Calculated properties

When CuAu-ordered In0.5Ga0.5P in #115 (+1.5% biaxial strain parallel to (001)) is calculated with DFT (PBE) (remark: without LO-TO splitting), the ω_max(Γ) is 317 cm⁻¹. Experimentally, unstrained In0.5Ga0.5P (alloy, F-43m) has a highest zone-centre phonon of 372 cm⁻¹ (infrared transmission).
When GeBi3SbTe7 in P3m1 (-4.5% biaxial strain in the (0001) plane, other dimensions held) is calculated with rev-vdW-DF2, the energy relative to the unstrained structure is 43.92 meV/atom and the avg. in-plane stress (+ = tension) is -5.218 GPa.
When tetragonal SnZrBa2O6 in #123 is calculated with revPBE (remark: without LO-TO splitting), the ω_max(Γ) is 668 cm⁻¹.
When orthorhombic ordered Mg0.25Zn0.75O in #25 (-1.6% strain applied along the [100] axis) is calculated with PET-OMat-S+D3(BJ) (machine-learned potential), the energy relative to the unstrained structure is 1.134 meV/atom and the longitudinal stress in uniaxial tension (+) or compression (−) is -1.901 GPa.